HSE06 run on orthorhombic copper(I) chromite (space group Cmcm, #63), under an applied pressure of 4.5 GPa finished: net magnetic moment μ = 0.00 μB per atom
r2SCAN run on AlB2-type manganese diboride, uniaxial [1-100] strain of +1.5%, laterally clamped finished: net magnetic moment μ = 0.00 μB per atom [experimental value: unstrained MnB2 (AlB2 type, P6/mmm): saturation moment per atom = 0.0833 μB (bulk magnetic measurements)]
BLYP run on triclinic TiAgF6 (space group P-1, #2) finished: net magnetic moment μ = 0.12 μB per atom
PBEsol run on tetragonal HfCo2Cu (space group P4/mmm, #123) finished: net magnetic moment μ = 0.16 μB per atom
LDA run on tetragonal CoNiIn2 (space group P4/mmm, #123) finished: net magnetic moment μ = 0.18 μB per atom
r2SCAN run on cubic NbVMn2 (space group Fm-3m, #225), fixed NbVMo2 cell (remark: doubtful) finished: net magnetic moment μ = 0.35 μB per atom
PBEsol run on orthorhombic MgNiO2 (space group Pmmm, #47), under uniaxial strain of -3% in the [001] direction finished: net magnetic moment μ = 0.00 μB per atom
LDA run on MnAlTe (space group F-43m) (remark: not the ground state) finished: net magnetic moment μ = 1.20 μB per atom
PBEsol run on MgFeF6 (space group R-3), +2.4% biaxial strain in the (0001) plane (remark: doubtful: two programs disagree under PBEsol) finished: net magnetic moment μ = 0.50 μB per atom
r²SCAN+rVV10 run on monoclinic Sr2CrNbO6 (space group C2/m, #12), under an applied pressure of 4 GPa (remark: not the ground state) finished: net magnetic moment μ = 0.30 μB per atom
MGGAC run on cubic Mn3Pt (space group Pm-3m, #221) finished: net magnetic moment μ = 2.57 μB per atom
mBJ run on trigonal ZrVI6 (space group P-31m, #162), under an applied pressure of 8 GPa (remark: not the ground state) finished: net magnetic moment μ = 0.31 μB per atom
HSE06 run on MnCoNiAl (space group F-43m) finished: net magnetic moment μ = 1.30 μB per atom [experimental value: MnCoNiAl (alloy, Pm-3m): saturation moment per atom = 1.225 μB (magnetometry)]
rev-vdW-DF2 run on cubic VFe4Pd (space group F-43m, #216) (remark: doubtful) finished: net magnetic moment μ = 0.96 μB per atom
BLYP+U run on wolframite nickel tungsten oxide (remark: not the ground state) finished: net magnetic moment μ = 0.33 μB per atom
HSE06 run on tetragonal TmAgSe2 (space group P-421m, #113) finished: net magnetic moment μ = 0.50 μB per atom
r2SCAN run on CrSn2 (space group P6222) (remark: not the ground state) finished: net magnetic moment μ = 1.28 μB per atom
BEEF-vdW run on tetragonal Zr5VAu2 (space group P-4m2, #115) (remark: not the ground state) finished: net magnetic moment μ = 0.12 μB per atom
LDA run on cubic FeRhCoSi (space group F-43m, #216), under uniaxial strain of +2% in the [001] direction finished: net magnetic moment μ = 1.12 μB per atom
HSE06 run on CrZnAl2 (space group I-4m2), on the lattice of WZnAl2 finished: net magnetic moment μ = 0.71 μB per atom
HSE06 run on cubic RhCo7 (space group Fm-3m, #225) (remark: doubtful: the run may have ended in a false, metastable or unconverged electronic or spin state) finished: net magnetic moment μ = 1.82 μB per atom
PBEsol run on monoclinic Ga2FeAsS3 (space group Cm, #8) (remark: not the ground state) finished: net magnetic moment μ = 0.54 μB per atom
HSE06 run on tetragonal Ti3Cu4 (space group I4/mmm, #139), biaxially strained by +1% in the (001) plane finished: net magnetic moment μ = 0.08 μB per atom
HSE06 run on orthorhombic CrAu5 (space group Pmmm, #47) finished: net magnetic moment μ = 0.00 μB per atom
SCAN+rVV10 run on tetragonal Na2MnSnS4 (space group I-4, #82), biaxially strained by +3% in the (001) plane finished: net magnetic moment μ = 0.00 μB per atom
PBEsol run on cubic MnPdNi4 (space group F-43m, #216) finished: net magnetic moment μ = 0.88 μB per atom
rev-vdW-DF2 run on tetragonal ordered MnIn0.5Al0.5 (space group P4/mmm, #123) finished: net magnetic moment μ = 1.20 μB per atom
vdW-DF-cx run on tetragonal NiPt2Co (space group P4/mmm, #123) finished: net magnetic moment μ = 0.86 μB per atom
r²SCAN-L run on cubic Fe2NiSi (space group F-43m, #216) finished: net magnetic moment μ = 1.27 μB per atom [experimental value: saturation moment per atom = 1.025 μB (inverse Heusler, Hg2CuTi type, SQUID magnetometry)]
LDA (VWN) run on cubic Mn3CdN (space group Pm-3m, #221) (remark: not the ground state) finished: net magnetic moment μ = 1.78 μB per atom
r2SCAN run on cubic TiPdNiGa (space group F-43m, #216), fixed TiPdNiAl cell finished: net magnetic moment μ = 0.00 μB per atom
PBEsol run on trigonal DyFe2O6 (space group P-31m, #162) finished: net magnetic moment μ = 0.05 μB per atom